Computed values

optB88-vdW predicts that Ba2NF (R-3m) has a volume of 22.8 Å³ per atom.
BLYP gives K2NaRbAg2Bi2 (Pm) a volume of 37.6 Å³ per atom.
vdW-DF-cx gives CsLi2Cl2I (P21/m, #11) a volume of 30.5 Å³ per atom.
DFT-PBEsol predicts that KRbI2O6 (Pm, #6) has a volume of 17.5 Å³ per atom.
DFT-HSE06 gives AuCu2Zn (I-4m2, #119) a volume of 13.9 Å³ per atom.
DFT-r2SCAN gives InGaAl4P6 (P3m1, #156) a volume of 21.3 Å³ per atom.
r²SCAN+SOC predicts that BeHgS2 (Pmc21, #26) has a volume of 19.3 Å³ per atom.
PET-OMAD-S+D3(BJ) (machine-learned potential) predicts that rutile GeO2 (+1.6% axial strain in the [110] direction) has a volume of 9.4 Å³ per atom. Experimentally, unstrained GeO2 (P42/mnm) has a volume of 9.20 Å³/atom (diffraction).
DFT-r2SCAN predicts that Ba6HfO8 (Fm-3m, #225) (at p = 4 GPa) has a volume of 19.9 Å³ per atom.
DFT-r2SCAN predicts that Be2Sn2P3Bi (C2) has a volume of 22.2 Å³ per atom.
DFT-r2SCAN gives CsKZnSiTe4 (I222) a volume of 35.1 Å³ per atom.
SOGGA predicts that BSi2As (I-42d, #122) (+0.5% (100) biaxial strain) has a volume of 16.1 Å³ per atom.
r²SCAN+rVV10 gives InMnGaF6 (P312) (+3% biaxial strain in the (0001) plane) a volume of 16.2 Å³ per atom.
N12-SX predicts that SrMg2P2 (P-3m1, #164) (+1.6% axial strain in the [0001] direction) has a volume of 23.0 Å³ per atom.
DFT (LDA) predicts that LaInO3 (P63/mmc, #194) (-1% axial strain in the [11-20] direction) has a volume of 15.1 Å³ per atom. Experimentally, unstrained LaInO3 (Pnma) has a volume of 13.97 Å³/atom (295 K, diffraction).
PET-MAD-S 1.6 (machine-learned potential) predicts that BiAlO3 (P4mm, #99) has a volume of 11.7 Å³ per atom.
DFT-r2SCAN gives CdPb3S3Se (Pmmm, #47) a volume of 25.8 Å³ per atom.
vdW-DF-cx gives Ti2Mo2C3 (I4/mmm, #139) a volume of 11.3 Å³ per atom.
DFT-r2SCAN predicts that BaYAgS2Te (Cmcm, #63) has a volume of 28.7 Å³ per atom.
EAM (force field) gives W3Ta (Pm-3n, #223) a volume of 16.7 Å³ per atom.
DFT-HSE06 predicts that Ga6P4AsSb (P3m1) has a volume of 22.1 Å³ per atom.
PET-MAD-S 1.6 (machine-learned potential) predicts that Tl2CdZnF6 (P4/mmm, #123) (at p = 4 GPa) has a volume of 14.9 Å³ per atom.
DFT (LDA) predicts that Si5C (Imm2, #44) (at p = 4.5 GPa) has a volume of 15.4 Å³ per atom.
OFR2 gives TlAlS2 (I-4m2, #119) a volume of 22.5 Å³ per atom.
DFT-PBEsol predicts that InNi2Sn (P4/mmm, #123) has a volume of 15.1 Å³ per atom.
DFT-r2SCAN gives Al5As4Sb (I-4m2, #119) (-1% axial strain in the [001] direction) a volume of 24.0 Å³ per atom.
DFT-HSE06 gives LaTaO4 (Cmc21, #36) (-3% (100) biaxial strain) a volume of 13.1 Å³ per atom. In experiments on unstrained LaTaO4 (Cmc21), the volume is 13.72 Å³/atom (diffraction).
PET-OMat-S (machine-learned potential) gives Ta4AlGe (I422, #97) a volume of 17.1 Å³ per atom.
N12 predicts that NiAlGe (F-43m, #216) (at p = 4 GPa) has a volume of 13.9 Å³ per atom.
PET-OMAD-S (machine-learned potential) predicts that SrPbTeO6 (P312, #149) has a volume of 15.5 Å³ per atom.
r²SCAN+rVV10 gives Ni2AgAl3 (P4/mmm) a volume of 13.1 Å³ per atom.
DFT-r2SCAN gives Ga2Al2As3Sb (Fmm2, #42) a volume of 24.3 Å³ per atom.